DFT results

KAg4AsO4 [F-43m, cubic] was studied in r²SCAN, where its calculated density equals 6.04 g/cm³, its energy relative to the most stable decomposition products equals 104 meV atom⁻¹ and its crystal binding energy relative to isolated atoms equals 3.47 eV atom⁻¹.
Within r²SCAN, Ta2O5 [Pmmn, orthorhombic] is found to have a net magnetic moment μ of 0.00 μB/atom.
RbNaBe2F6 [I4/mmm, tetragonal] was studied in r²SCAN, where its volume equals 14.4 Å³/atom.
CsMnF5 [Pnma, orthorhombic] was studied in r2SCAN+U, where its net magnetic moment μ equals 0.00 μB/atom.
CoCrO3 [R3c, rhombohedral] was studied in GGA-PBE, where its calculated density equals 5.71 g/cm³, its energy relative to the most stable decomposition products equals 28 meV atom⁻¹ and its crystal binding energy relative to isolated atoms equals 5.19 eV atom⁻¹.
Within GGA-PBE, Sc2Ir5SiB2 [P4/mbm, tetragonal] is found to have a ΔH_f of -0.85 eV atom⁻¹.
Within GGA-PBE, BaCrO4 [I41/a, tetragonal] is found to have a calculated density of 4.34 g/cm³, an energy relative to the most stable decomposition products of 29 meV atom⁻¹ and a crystal binding energy relative to isolated atoms of 5.51 eV atom⁻¹. Experimentally, BaCrO4 (Pnma) has a density of 4.49 g/cm³ (powder, pigment).
BaAgP [I41md, tetragonal] was studied in r2SCAN+rVV10, where its bulk modulus K equals 59 GPa.
Within GGA-PBE, NaAg3Te2 [P21, monoclinic] is found to have a ΔH_f of -0.27 eV atom⁻¹.
Within r2SCAN+rVV10, LiAuS [Cmme, orthorhombic] is found to have a ΔH_f of -0.77 eV atom⁻¹.
TlInS2-II was studied in HSE06, where its theoretical direct gap E_g^dir equals 1.90 eV. Experiment gives TlInS2 (monoclinic layered, C2/c) a smallest direct gap of 2.28 eV (300 K, optical measurements).
Within HSEsol, BaZnOTe [Cmcm] is found to have a volume of 22.7 Å³/atom.
AgScHf2O6 [C2/m] was studied in r²SCAN, where its ΔH_f equals -3.09 eV atom⁻¹.
Within r²SCAN, Be3NbN3 [P-3m1, trigonal] is found to have a ΔH_f of -1.22 eV atom⁻¹.
Within r2SCAN+rVV10, CsGdZnTe3 [Cmcm, orthorhombic] is found to have a volume of 36.0 Å³/atom. Measurements on CsGdZnTe3 (Cmcm) find a volume of 35.98 Å³/atom (153 K, diffraction).
KSeF5 [I4mm, tetragonal] was studied in PBE0, where its volume equals 26.0 Å³/atom.